Calculated properties

| Crystal | Symmetry | Case | Functional | Result | measured |
|---|---|---|---|---|---|
| La5Ru2Zn | Fmmm | - | PBEsol | lattice constant a 11.07 Å; lattice constant b 11.09 Å; lattice constant c 13.69 Å | - |
| Ge2Ru7Si5 | P4/mmm | - | r2SCAN | lattice constant a 2.938 Å; lattice constant c 20.65 Å | - |
| Co4Ga3Ge | P4/mmm | iridium dopant on a cobalt site (8-fold site), 1-in-16 replacement | PBEsol | lattice constant a 2.857 Å; lattice constant c 11.51 Å; mean distance from the doped site to its 8 nearest neighbours 2.544 Å; change in volume per atom 1.454 % | - |
| cesium uranate | I4/mmm | - | HSE06 | lattice constant a 4.396 Å; lattice constant c 15.10 Å; density 6.463 g/cm³; mean distance to the nearest neighbour 2.339 Å; shortest distance between two atoms 1.901 Å | a = 4.392, c = 14.833 Å (ceramic, 298 K, spark plasma sintered sample, powder XRD), density 6.57 g/cm³ (ceramic, 298 K, theoretical density from X-ray lattice parameters, hot-pressed sample, powder XRD) |
| Fe2IrCo2NiGa2 | P-4m2 | Ge substituting for Ni, 1 in 4 | PBEsol | lattice constant a 4.074 Å; lattice constant c 5.822 Å; mean distance from the doped site to its 12 nearest neighbours 2.653 Å; change in volume per atom 1.734 % | - |
| HfS6TaZr | P3m1 | chromium dopant on a tantalum site, 1-in-4 replacement | r2SCAN+rVV10 | lattice constant a 3.572 Å; lattice constant c 17.58 Å; mean distance from the doped site to its 6 nearest neighbours 2.470 Å; change in volume per atom 0.410 % | - |
| CuHfInNi | F-43m | - | r2SCAN | lattice constant a 6.279 Å | - |
| MgPdCuO4 | Imma | Zn substituting for Cu, 1 in 4 | r2SCAN | lattice constant a 5.794 Å; lattice constant b 5.971 Å; lattice constant c 8.942 Å; mean distance from the doped site to its 4 nearest neighbours 2.033 Å; change in volume per atom 0.095 % | - |
| Al4EuIrSi2 | P4/mmm | - | PBEsol | lattice constant a 4.169 Å; lattice constant c 8.179 Å | a = 4.194, c = 8.269 Å (295 K, diffraction) |
| chalcopyrite-type zinc germanium phosphide | - | palladium dopant on a zinc site, 1-in-8 replacement | r2SCAN | lattice constant a 5.440 Å; lattice constant c 10.75 Å; mean distance from the doped site to its 4 nearest neighbours 2.331 Å; change in volume per atom -0.125 % | - |
| thallium(I) oxide | R-3m | zinc dopant on a thallium site (site 2 of 2), 1-in-16 replacement | r2SCAN+rVV10 | lattice constant a 3.467 Å; lattice constant c 38.70 Å; mean distance from the doped site to its 3 nearest neighbours 1.913 Å; change in volume per atom -0.805 % | - |
| CoHf2Ni6 | - | (001)-oriented slab, ca. 12 Å thick, in the ordered crystal's own setting | PBEsol | lattice constant a 4.608 Å; lattice constant b 8.067 Å; mean distance to the nearest neighbour 2.430 Å; height between the outermost atoms 9.952 Å | - |